DFT results

Ag7Al3Ca2 (P2/m), neutral Ca-on-Ag antisite defect (Ca(Ag)) (site 2 of 5), periodic cell with 24 atoms by r²SCAN => DOS near EF (about ±0.4 eV) 0.370 states/eV per atom
Cu3Pt5 (R-3m), Pd-on-Pt substitution (Pd(Pt)) (site 2 of 3), dopant: Pd, 5% by GGA-PBEsol => DOS near EF (about ±0.4 eV) 0.753 states/eV per atom
Nb7Rh (R-3m), neutral vacant Nb site (Va(Nb)) (site 2 of 3), periodic cell with 32 atoms by HSE06 => DOS near EF (about ±0.4 eV) 0.707 states/eV per atom
S7Y5 (C2/m), neutral S self-interstitial (S(i)), periodic cell with 36 atoms by TASK => DOS near EF (about ±0.4 eV) 0.090 states/eV per atom
Ag3Al5 (P1), neutral Al vacancy (site 3 of 5), 32-atom cell by LDA (remark: doubtful) => DOS near EF (about ±0.4 eV) 0.345 states/eV per atom
Cs2PdCuCl6 (I4/mmm), neutral Cs interstitial, 30-atom cell by optPBE-vdW => DOS near EF (about ±0.4 eV) 0.228 states/eV per atom
L10 AuCu, vanadium-on-Cu substitution, site fraction 1/16 by r2SCAN+rVV10 => DOS near EF (about ±0.4 eV) 0.339 states/eV per atom, spin polarization near EF 10.57 %, M_tot per cell 2.448 μB, largest atomic spin magnetic moment 2.298 μB
N7Ti4Zr3 (R-3m), vanadium-on-Zr substitution (site 2 of 2), dopant: V, 16.7% by TASK => DOS near EF (about ±0.4 eV) 0.394 states/eV per atom
Nb2Pd9In (P4/mmm) by r²SCAN => DOS near EF (about ±0.4 eV) 0.745 states/eV per atom
Ag5Al (P4/mmm) by HSE12s => DOS near EF (about ±0.4 eV) 0.245 states/eV per atom
Ca2RhNi3Sb4 (P-4m2), neutral Sb vacancy (site 3 of 3), 30-atom cell by r²SCAN => DOS near EF (about ±0.4 eV) 0.574 states/eV per atom
NiRhZn2 (P4/mmm), neutral Zn-on-Rh antisite defect (Zn(Rh)), periodic cell with 32 atoms by HSE12s => DOS near EF (about ±0.4 eV) 0.199 states/eV per atom
hafnium diboride (P-3m1), Er-on-Hf substitution (Er(Hf)), site fraction 1/18 by GGA-PBEsol => DOS near EF (about ±0.4 eV) 0.143 states/eV per atom, spin polarization near EF -50.24 %, M_tot per cell 2.687 μB, largest atomic spin magnetic moment 2.701 μB
delta-chromium, substitutional Mg (Mg(Cr)) (14-fold site), site fraction 1/32 by r²SCAN => DOS near EF (about ±0.4 eV) 0.747 states/eV per atom
Mg14ZnSi (P-6m2), neutral Mg vacancy (next to 10 Mg, 1 Si and 1 Zn), 32-atom cell by HSE06 => DOS near EF (about ±0.4 eV) 0.348 states/eV per atom
SnTe3 (P4/mmm), As-on-Sn substitution (As(Sn)), site fraction 1/8 by SOGGA11 => DOS near EF (about ±0.4 eV) 0.483 states/eV per atom
N5Zr6 (C2/m) by HSE06 => DOS near EF (about ±0.4 eV) 0.311 states/eV per atom
CrSi2-type niobium digermanide by LDA => DOS near EF (about ±0.4 eV) 0.359 states/eV per atom
Ir3Si (I4/mcm), Co-on-Si substitution (Co(Si)), site fraction 1/8 by HSE06 => DOS near EF (about ±0.4 eV) 0.411 states/eV per atom, spin polarization near EF 5.07 %, M_tot per cell 3.713 μB, largest atomic spin magnetic moment 2.623 μB
Cu3Nb2O8 (P-1) by GGA-PBEsol (remark: not the ground state; doubtful: the moment doesn't fit the electron count, so bands are partly filled on this k-mesh) => DOS near EF (about ±0.4 eV) 0.296 states/eV per atom, spin polarization near EF -8.30 %, largest atomic spin magnetic moment 0.541 μB; vs experimental value: ordered moment = 0.69 μB (triclinic, polar helicoidal magnetic phase, powder, for Cu, 1.6 K)
HfTi4MoN6 (C2/m), neutral O interstitial, 36-atom cell by r2SCAN+D3(BJ) => DOS near EF (about ±0.4 eV) 0.356 states/eV per atom
AuPd2Pt9 (P4/mmm), Zn-on-Pt substitution (Zn(Pt)) (site 3 of 4), site fraction 1/36 by r²SCAN => DOS near EF (about ±0.4 eV) 1.299 states/eV per atom
CuRh2O4 (Fd-3m), S substituting for O, 1 in 16 by r²SCAN (remark: doubtful: the cells may differ in a second way, such as a distortion that only some of them made, so their differences needn't come from the stated change) => DOS near EF (about ±0.4 eV) 0.641 states/eV per atom, spin polarization near EF -37.45 %
MnPt8 (I4/mmm), neutral vacant Pt site (Va(Pt)) (next to 1 Mn and 11 Pt), periodic cell with 27 atoms by GGA-PBEsol => DOS near EF (about ±0.4 eV) 1.169 states/eV per atom, spin polarization near EF 23.20 %, largest atomic spin magnetic moment 3.635 μB
Ca5Mg4Y (P4/mmm), neutral Ca-on-Mg antisite (site 1 of 2), 40-atom cell by HSE06 => DOS near EF (about ±0.4 eV) 0.877 states/eV per atom
HfPd4Sc3 (R-3m), Nb-on-Hf substitution (Nb(Hf)), site fraction 1/4 by OFR2 => DOS near EF (about ±0.4 eV) 0.793 states/eV per atom
CaNi8Y3 (Cm), Co-on-Ni substitution (Co(Ni)) (site 3 of 4), site fraction 1/24 by HSE06 => DOS near EF (about ±0.4 eV) 0.415 states/eV per atom, spin polarization near EF -12.65 %, M_tot per cell 6.101 μB, largest atomic spin magnetic moment 1.923 μB
NbMo3Se6Te2 (P3m1), neutral Mo vacancy (site 2 of 3), 36-atom cell by r²SCAN => DOS near EF (about ±0.4 eV) 0.431 states/eV per atom
Al2C4TaTi5 (P-3m1), neutral vacant Ta site (Va(Ta)), periodic cell with 48 atoms by GAM => DOS near EF (about ±0.4 eV) 0.294 states/eV per atom
BaGa4Zn3 (P4/mmm), neutral vacant Ba site (Va(Ba)), periodic cell with 32 atoms by HSE06 => DOS near EF (about ±0.4 eV) 0.351 states/eV per atom
Sc2MnRh5B2 (P4/mbm), Cr substituting for Mn, 1 in 4 by GGA-PBEsol (remark: not the ground state) => DOS near EF (about ±0.4 eV) 0.471 states/eV per atom, spin polarization near EF 40.06 %, M_tot per cell 14.15 μB, largest atomic spin magnetic moment 3.631 μB
θ-tantalum nitride, Y-on-Ta substitution (Y(Ta)), site fraction 1/18 by HSE06 => DOS near EF (about ±0.4 eV) 0.205 states/eV per atom